Simulation summary

1. bromargyrite (silver(I) bromide), 2 GPa: PBE cell volume per atom 23.9 Å^3/atom; vs observed: AgBr (Fm-3m) at ambient pressure: volume = 24.07 Å³/atom (diffraction)
2. zinc-blende ZnO, (111) in-plane biaxial strain of +1.5%: PBE+D3 energy relative to the unstrained structure 3.870 meV per atom, average in-plane stress (σ_xx + σ_yy)/2 (tensile > 0) 3.345 GPa
3. L11 PtCu (R-3m): PBE cell volume per atom 13.9 Å^3/atom
4. Ba2ClF3 (Pn-3m): PBEsol electron band mass 0.49 m₀
5. hexagonal close-packed magnesium metal: LAK N(E) within ~0.4 eV of E_F 0.331 states/eV per atom
6. Pb2Si (Fm-3m): r²SCAN N(E) within ~0.2 eV of E_F 0.414 states/eV per atom, average v_F 7.771 10⁵ m/s
7. pyrite-type nickel diarsenide (Pa-3): PBEsol cell volume per atom 15.6 Å^3/atom; vs observed: volume = 16.01 Å³/atom (diffraction)
8. ZnCdSe2 (R3m), lattice fixed to that of MgZnSe2: PBEsol average nearest-neighbor distance ⟨d_NN⟩ 2.459 angstrom, average nearest-neighbor distance at the 4-coordinate Cd site 2.573 angstrom
9. Al2GaP2As (I-4m2): PBEsol ε_s 11.7
10. α-tin: PBEsol Poisson's ratio ν_H in the Hill approximation 0.279, v_L (polycrystal) 3.530 km s⁻¹, transverse elastic wave velocity in the polycrystal 1.954 km s⁻¹, Debye characteristic temperature from elastic data 198.3 K; vs observed: Debye temperature = 210 K (gray); Sn (I41/amd): longitudinal speed of sound = 3.32 km/s (polycrystal, 295 K), transverse speed of sound = 1594 m/s (293 K); Sn (tetragonal, I41/amd): Poisson's ratio = 0.33 (298 K)
11. HfWMoC2 (R3m): PBEsol formation energy per atom -0.24 eV per atom
12. table salt: PW91 cell volume per atom 23.1 Å^3/atom; vs observed: volume = 22.43 Å³/atom (diffraction)
13. VZr2CN2 (P3m1): PET-MAD-S 1.6 (machine-learned potential) (remark: without LO-TO splitting) top zone-centre optical mode 627 1/cm
14. L12 Pt3Sc (Pm-3m): r²SCAN N(E) within ~0.2 eV of E_F 0.661 states/eV per atom
15. ilmenite cadmium metastannate: PET-OMAD-S (machine-learned potential) bulk modulus 139 GPa; vs observed: CdSnO3 (phase not stated): bulk modulus = 185 GPa
16. cubic diamond (carbon), 8 GPa: PBEsol (remark: without LO-TO splitting) top zone-centre optical mode 1332 1/cm; vs observed: C (diamond, Fd-3m) at ambient pressure: highest zone-centre phonon = 1332 cm⁻¹ (single crystal, T2g, Raman)
17. Al3SrBa2Si3H3 (R3): PET-OMAD-S (machine-learned potential) VRH shear modulus G 37.51 GPa, modulus of elasticity (Hill average) 90.19 GPa, highest Gamma-point phonon wavenumber of the calculated cell 1195 1/cm, formation energy referenced to the P3m1 phases of SrAlSiH and BaAlSiH 2.194 meV per atom, Poisson's ratio ν_H in the Hill approximation 0.202, v_L (polycrystal) 5.196 km s⁻¹
18. D022 Pd3Nb: PET-OMAD-S (machine-learned potential) (remark: without LO-TO splitting) top zone-centre optical mode 202 1/cm
19. O3-ScNaO2: WC cell volume per atom 11.6 Å^3/atom; vs observed: volume = 11.77 Å³/atom (diffraction)
20. 2H-SiC (P63mc), +1.6% biaxial strain in the (0001) plane: GFN1-xTB (tight binding) cell volume per atom 11.6 Å^3/atom; vs observed: unstrained SiC (P63mc): volume = 10.34 Å³/atom (diffraction)
21. 2H-NbLiS2: rev-vdW-DF2 computed smallest direct gap 1.607 eV
22. stishovite (silicon dioxide), 7.5 GPa: PBE cell volume per atom 7.8 Å^3/atom; vs observed: SiO2 (P42/mnm) at ambient pressure: volume = 7.77 Å³/atom (diffraction)
23. CrB-type NbB (Cmcm), +1% uniaxial strain along [010], other dimensions held: PBEsol room-temperature resistivity 9.4 micro-ohm cm; vs observed: unstrained NbB (CrB type, Cmcm): resistivity = 64.5 μΩ cm (ceramic, hot-pressed)
24. barium carbonate (R3m), ε_[0001] = +3%, uniaxial: PBE electron band mass 0.81 m₀